Computed values

trigonal AlBN2 (P-3m1), under 6 GPa pressure by revPBE+D3(BJ) -> conduction-band effective mass 0.43 mₑ
HfZrSi2O8 (C222), -1% uniaxial strain along [100] by PET-OMAD-S (machine-learned potential) (remark: without LO-TO splitting) -> top zone-centre optical mode 891 cm-1 [measured: unstrained HfZrSi2O8 (alloy, I41/amd): highest zone-centre phonon = 1014 cm⁻¹ (Raman spectroscopy)]
monoclinic Sn2GeSb (Cm) by GGA-PBE -> computed band gap 0.0 eV
orthorhombic CsKCl2 (Cmcm) by r²SCAN -> computed band gap 5.2 eV
orthorhombic Pt3Cd3In2 (Pmm2) by GGA-PBE -> mean atomic volume 19 Å^3/atom
orthorhombic tantalum pentoxide (Pmmn), (100) biaxial strain, ε = -1% by GGA-PBE (remark: doubtful: the cell's symmetry or starting geometry may have kept it from a lower structure) -> a-axis lattice constant 3.896 Å, mass per unit volume 7.503 g cm⁻³, mean NN distance 1.942 Å, minimum distance from Ta to its nearest neighbors 1.903 Å, largest Ta–ligand distance in the first coordination shell 2.200 Å, strain along the (100) plane normal 0.821 % [measured: unstrained Ta2O5 (phase not stated): density = 8.2 g/cm³ (printed as specific gravity)]
hexagonal NaZn2 (P6/mmm) by r²SCAN (remark: doubtful) -> ⟨vF⟩ 9.154 10⁵ m/s
monoclinic MgZnSiO4 (C2/m), -1% uniaxial strain parallel to [010] by HSE06@PBE -> computed band gap 5.3 eV
hexagonal boron nitride (P-6m2) by r2SCAN+rVV10 -> mean atomic volume 9 Å^3/atom [measured: BN (F-43m): volume = 5.91 Å³/atom (diffraction)]
orthorhombic TiPtSi (Pnma), (001) biaxial strain, ε = -4.5% by GGA-PBEsol -> largest Pt–ligand distance in the first coordination shell 3.113 Å, strain along the (001) plane normal 3.866 %
monoclinic Ge2SiN4 (P2_1/m), (001) biaxial strain, ε = +0.75% by GGA-PBEsol -> largest N–ligand distance in the first coordination shell 1.861 Å, strain along the (001) plane normal -0.574 %
InGa2P3 (P3m1) by RPBE -> computed band gap 0.9 eV
monoclinic GeSi3O8 (C2/m), (100)-plane biaxial strain: +2%, cell clamped out of plane by HSE06@PBE -> computed band gap 5.3 eV
trigonal GeSi5C6 (P31m) by WC -> mean atomic volume 11 Å^3/atom
NiAs-type scandium monotelluride (P6_3/mmc), (0001) biaxial strain, ε = +1% by GGA-PBE (remark: doubtful) -> ⟨vF⟩ 3.397 10⁵ m/s
trigonal ScLuO3 (P-3m1) by GGA-PBE -> computed band gap 3.6 eV
WPtS4 (P2/m), at 1 GPa by vdW-DF-cx -> computed band gap 0.0 eV
tetragonal zirconium diselenide (P4_2/nmc) by LAK (remark: doubtful: it includes the strain energy of another functional's geometry) -> relative total energy (P21/c phase taken as zero) 177.7 meV per atom
In3GaP4 (P-43m) by LDA -> mean atomic volume 24 Å^3/atom
SnGeS2 (Pm) by GGA-PBEsol -> conduction-band effective mass 0.20 mₑ
rhombohedral WNbCSi (R3m) by GGA-PBE -> mean atomic volume 14 Å^3/atom
monoclinic FeNi3B4 (Pm) by GGA-PBEsol -> D(EF) 0.427 states/eV per atom, spin polarisation of the electronic states near the Fermi level -8.51 %, maximum site-projected spin moment 0.583 μ_B
rhombohedral cadmium titanate (R3c), lattice parameters set to CdZrO3 values by B3LYP -> computed band gap 4.3 eV [measured: unstrained CdTiO3 (phase not stated): band gap = 2.8 eV]
rhombohedral CdHgAsBr (R3m), -1.2% uniaxial strain parallel to [0001] by GGA-PBEsol -> mean atomic volume 31 Å^3/atom
Nb2AlC MAX phase (P6_3/mmc) by GGA-PBE -> mean atomic volume 15 Å^3/atom
orthorhombic Cs4GaVAs4 (I222), (010) biaxial strain, ε = -3.6% by GGA-PBEsol -> mean atomic volume 34 Å^3/atom
tetragonal Mn3FePt12 (P4/mmm) by PW91 (remark: doubtful: it includes the strain energy of another functional's geometry) -> E_form -0.3 eV atom⁻¹
Ba2FeNbO6 (P4/mmm) by WC (remark: not the ground state) -> magnetic moment 0.4 μB per atom
hexagonal sodium antimonide (P6_3/mmc), +3% uniaxial strain parallel to [1-100] by GGA-PBEsol -> lowest optical phonon frequency at Γ (imaginary shown as negative) 41.64 cm-1
CdZnTe2 (Cm), +3% biaxial strain in the (001) plane, other dimensions held by bond-order (force field) -> E(ε) − E(0) 16.34 meV per atom, average in-plane stress (tensile positive) 2.700 GPa
molybdenum diselenide, 2D sheet, lattice parameters set to MoS2 values by HSE06@PBE -> computed direct band gap 2.477 eV
Sn2Si3CGe4 (R3m), at 4 GPa by PET-OMAD-S (machine-learned potential) -> mean atomic volume 20 Å^3/atom